BaMnO$_3$ (space group R3m) (+4.5% biaxial strain parallel to (0001), zero out-of-plane strain) was studied in optB88-vdW (remark: doubtful), where its directional harmonic mean hole mass ⟨1/m$_h$*⟩⁻¹ equals 3.479 m_0.
CdIn$_2$Se$_4$ (space group P$\bar{4}$2m) (uniaxial [100] strain of -2.4%) was studied in DFT (PBEsol), where its c-axis length equals 5.964 Å, its density ρ equals 5.544 g/cm³, its mean nearest-neighbor separation equals 2.609 Å, its shortest bond length from Cd to its first coordination sphere equals 2.639 Å, its longest Cd–neighbour distance in the first coordination sphere equals 2.639 Å and its strain averaged over the two transverse directions equals 0.995 %. When unstrained CdIn2Se4 (P-42m) is measured, the density is 5.54 g/cm³ (direct experimental density, not x-ray). When unstrained CdIn2Se4 (α, P-42m) is measured, a = 5.81, c = 5.81 Å (300 K).
Within PBE+D3(BJ), Pd$_3$P$_2$S$_8$ (space group P$\bar{3}$m1) (uniaxial [1$\bar{1}$00] strain of -1.5%) is found to have a computed E$_g$^dir of 1.556 eV.
Within DFT (PBE), TiSiC$_2$ (space group P3m1) (-1% (0001) biaxial strain) is found to have an atomic volume of 12 Å³/atom.
Within DFT (PBE), TiTaN$_2$ (space group P$\bar{3}$m1) (remark: without LO-TO splitting) is found to have a highest optical phonon frequency at Γ of 521 cm-1.
AuCuSb2 (space group P-3m1) was studied in PET-OMat-S (machine-learned potential), where its isotropic shear modulus μ (Hill approximation) equals 18.45 GPa, its E$_{VRH}$ equals 51.27 GPa, its elastic tensor component C$_{11}$ equals 101.8 GPa, its elastic tensor component C$_{12}$ equals 69.82 GPa, its elastic tensor component C$_{13}$ equals 56.73 GPa and its elastic tensor component C$_{33}$ equals 125.9 GPa.
Within DFT (PBEsol), SrPbTi$_2$O$_6$ (space group Pmm2) is found to have a computed E$_g$^dir of 2.836 eV.
hexagonal FeTe (space group P63/mmc) (-0.5% uniaxial strain along [0001]) was studied in PBE+rVV10L, where its density of electronic states g(E) within roughly 0.2 eV on either side of the Fermi level equals 0.815 states/eV per atom, its mean carrier speed at the Fermi energy equals 3.539 10⁵ m/s, its degree of spin polarisation around E$_F$ equals -8.18 % and its highest spin moment of any atom equals 1.552 μ_B. As measured, unstrained FeTe (P4/nmm) has an ordered moment of 2 μB (for Fe, approximate value, slight excess Fe, neutron diffraction).
Within PET-OMat-S (machine-learned potential), WAl2 (space group Fm-3m) is found to have a softest optical mode frequency at q = 0 (negative if unstable) of 254.0 cm-1.
MnP-type FeP was studied in PET-OMat-S (machine-learned potential), where its enthalpy of formation equals -0.6 eV atom⁻¹. In the lab, it shows a formation enthalpy of -30 kcal/mol (298 K).
Within rev-vdW-DF2, CuGe$_2$Pb$_3$O$_6$ (space group P4mm) is found to have a magnetization M of 0.0 μB/atom.
Within PBE+D3(BJ), BiSb$_3$Se$_3$Te$_3$ (space group R3m) is found to have an atomic volume of 29 Å³/atom.
stannite Cu$_2$MnSnS$_4$ (space group I$\bar{4}$2m) (+1.5% (100) biaxial strain) was studied in DFT (PBEsol), where its density of electronic states g(E) within roughly 0.2 eV on either side of the Fermi level equals 0.128 states/eV per atom, its degree of spin polarisation around E$_F$ equals 19.11 % and its highest spin moment of any atom equals 3.998 μ_B. In experiments on Cu2MnSnS4 (I-42m), the ordered moment is 4.28 μB (for Mn, at 2 K, by neutron diffraction, on a single crystal).
CsScPBr (space group R3m) was studied in DFT (PBE), where its enthalpy of formation equals -1.2 eV atom⁻¹.
CdTe (+2% (111) biaxial strain) was studied in bond-order (force field), where its atomic volume equals 35 Å³/atom. In the lab, unstrained CdTe (F-43m) shows a volume of 34.01 Å³/atom (diffraction).
Within DFT (PBE), SrNi$_2$AuGe (space group P4/nmm) is found to have a lattice constant a of 5.795 Å and a c-axis length of 5.557 Å.
Within DFT (LDA), MnPS$_3$ (space group C2/m) (uniaxial [010] strain of -0.75%) is found to have a highest spin moment of any atom of 4.515 μ_B. As measured, unstrained MnPS3 (C2/m) has an ordered moment of 4.43 μB (for Mn, by neutron diffraction).
A freestanding sheet of TaS$_2$ was studied in DFT (PBEsol), where its average two-dimensional elastic modulus E$_{2D}$ equals 100.9 N/m.
YScAlN$_3$ (space group C2/m) (at p = 3 GPa) was studied in DFT (PBE), where its directional harmonic mean hole mass ⟨1/m$_h$*⟩⁻¹ equals 0.409 m_0.
Pd$_3$Ni$_4$ (space group R$\bar{3}$m) (opposite spins on successive (11$\bar{2}$0) layers) was studied in DFT (PBEsol), where its computed E$_g$ equals 0.0 eV.
Within PBE+D3(BJ), W2MoReS8 (space group P3m1) (-0.8% biaxial strain in the (11-20) plane) is found to have a density of electronic states g(E) within roughly 0.4 eV on either side of the Fermi level of 0.246 states/eV per atom, an E(ε) − E(0) of 1.183 meV per atom and a mean in-plane stress (negative in compression) of -1.214 GPa.
Within DFT (PBE), NbWCr$_2$N$_2$ (space group P4/nmm) is found to have an atomic volume of 11 Å³/atom.
A sheet of CuO was studied in HSEsol (remark: doubtful: this k-mesh is coarse for a metal), where its work function φ equals 5.5 eV.
Within optB88-vdW, TaW (space group Cmme) (+1% (100) biaxial strain) is found to have a computed E$_g$ of 0.0 eV.